Simulation summary

Pd₄Zn₃Al (I4/mmm, no. 139); DFT-PBEsol; ΔH_f -0.66 eV/atom
TaNO (C2/m, no. 12), uniaxially strained by -4.5% along [001], zero transverse strain; HISS+SOC; calculated electronic band gap 4.09 eV; vs measured: unstrained TaNO (C2/m): optical gap = 2.15 eV (roughly, at an unstated temperature)
MgCd₂Zn₂O₅ (Imm2, no. 44); DFT-PBEsol (remark: without LO-TO splitting); highest optical phonon frequency at Γ 561 cm⁻¹
TiV₂TaC₄ (R3m, no. 160); DFT-HSE06; calculated electronic band gap 0.00 eV
Mo3AlCN (P-3m1); PET-OMAD-S (machine-learned potential) (remark: doubtful: it relaxed to a cell whose proportions differ from the given one's by over 8%); elastic stiffness c44 123.6 GPa; Poisson's ratio (Voigt–Reuss–Hill average) 0.347; v_L (polycrystal) 6.251 km s⁻¹; isotropic aggregate V_S 3.026 km s⁻¹; θ_D from elastic constants 442.8 K
NbWMo₄ (Cmmm, no. 65); PBEsol+DMFT; largest lasting magnetic moment of any d shell in the paramagnetic regime 0.079 μB; max. d-shell μ_inst 1.742 μB; mass enhancement m*/m 1.076
Cd2ZnSeTe2 (Cmc21); DFT-r2SCAN; ΔH_f -0.63 eV/atom
Zr3PtNi2Zn3 (P-62m); DFT-HSE06 (remark: doubtful: it includes the strain energy of another functional's geometry); ΔH_f -0.56 eV/atom
YOCl (R-3m); HSE06+D3; calculated lowest direct bandgap 6.305 eV
Ti₂AlC (R3̄m, no. 166), (112̄0) plane strained biaxially by -0.5%; DFT-r2SCAN; N(E) within ~0.2 eV of E_F 0.324 states/eV per atom; avg. Fermi velocity v_F 4.377 10⁵ m/s; strain energy E_s 0.749 meV/atom; half-trace of the in-plane stress tensor (compression negative) -1.706 GPa
Ba2Cd3Ge (R-3m); AM05; ΔH_f -0.34 eV/atom
B3As2Sb (I-4m2), +2% biaxial strain in the (001) plane, other dimensions held; GW (G₀W₀@PBEsol); calculated lowest direct bandgap 1.309 eV
V2IrC (R3m); DFT (LDA) (remark: doubtful: it includes the strain energy of another functional's geometry); ΔH_f -0.56 eV/atom
Rb3Al2GaBi3H3 (R3); DFT-r2SCAN; calculated electronic band gap 0.64 eV
AlB₂N₃ (I4̄m2, no. 119), (001) plane strained biaxially by +1%; RS-DDH; calculated electronic band gap 5.00 eV
SrCaCl4 (Cmmm); DFT (LDA); ΔH_f -2.62 eV/atom
MnAlSn (Pnma, no. 62), (001) plane strained biaxially by +0.8%; DFT-HSE06; calculated electronic band gap 1.78 eV
TiIr (Cmcm, no. 63), same cell size and shape as VIr; DFT-r2SCAN; mean nearest-neighbour distance 2.592 Å; average distance from the Ti site to its first coordination shell 2.670 Å
KNaTa₂O₆ (Fm3̄m, no. 225), (001) plane strained biaxially by -4.5%; DFT-HSE06; calculated lowest direct bandgap 3.758 eV; strain energy E_s 100.0 meV/atom; half-trace of the in-plane stress tensor (compression negative) -31.41 GPa
PtAuAg₂ (P4mm, no. 99); EAM (force field); volume 16.3 Å3/atom
1T-HfS2 (P-3m1), -0.75% biaxial strain in the (0001) plane; r2SCAN+rVV10; strain energy E_s 1.549 meV/atom; half-trace of the in-plane stress tensor (compression negative) -1.396 GPa
wakefieldite (YVO₄), (001) plane strained biaxially by -4.5%; TM; volume 12.6 Å3/atom; vs measured: unstrained YVO4 (I41/amd): volume = 13.28 Å³/atom (diffraction)
TiNbMoZn (P4mm), -3% uniaxial strain along [001], other dimensions held; PET-OMat-S (machine-learned potential) (remark: without LO-TO splitting); highest optical phonon frequency at Γ 278 cm⁻¹
Zn₂PtAg (P4/mmm, no. 123); DFT-r2SCAN; theoretical density 12.22 g/cc; mean nearest-neighbour distance 2.682 Å; cell length a 4.532 Å; c-axis lattice parameter 2.869 Å; ⟨d_NN⟩ (Zn site, 14-fold coordination) 2.858 Å
Hg₃Cd₃S₅Se (P3m1, no. 156); DFT-HSE06; calculated lowest direct bandgap 0.646 eV
Cu₂NiSiO₄ (P2/m, no. 10), -0.8% uniaxial deformation along [001]; MACE-MPA-0 (machine-learned potential); lowest optical phonon frequency at Γ (imaginary shown as negative) 100.4 cm⁻¹
Pt₄Ni₆LiAu (I4/mmm, no. 139); DFT-PBEsol; isotropic aggregate V_S 2.526 km s⁻¹; θ_D from elastic constants 360.1 K
La₃Zn₂Al (P4/mmm, no. 123); SevenNet-l3i5 (machine-learned potential) (remark: without LO-TO splitting); highest optical phonon frequency at Γ 189 cm⁻¹
Sc5InN6 (Pmmm); SevenNet-0 (machine-learned potential) (remark: without LO-TO splitting); highest optical phonon frequency at Γ 611 cm⁻¹
Sr₂Ca₂Bi₂S (I4/mmm, no. 139), uniaxially strained by -4.5% along [001], zero transverse strain; DFT-HSE06; calculated electronic band gap 0.98 eV
Mo₆B₃C (Amm2, no. 38); vdW-DF; N(E) within ~0.2 eV of E_F 0.565 states/eV per atom
H₂As₂ZrO₆ (P3̄m1, no. 164); rVV10; volume 13.8 Å3/atom